DFT results

crystal  space group  theory  ⟨ħω_p⟩ [eV]  expt.
Ba2In2Bi3  C2/m  r2SCAN, from the Fermi surface  1.69  -
intermetallic Ba₂Bi₃  Immm  r2SCAN+rVV10, from the Fermi surface  3.73  -
rhodium selenide Rh₂Se₃  Pbcn  r2SCAN+rVV10, from the Fermi surface  0.62  -
α-Ti  P6₃/mmc  r2SCAN, from the Fermi surface  3.97  plasma energy = 2.52 eV (Drude fit by eye to infrared optical constants)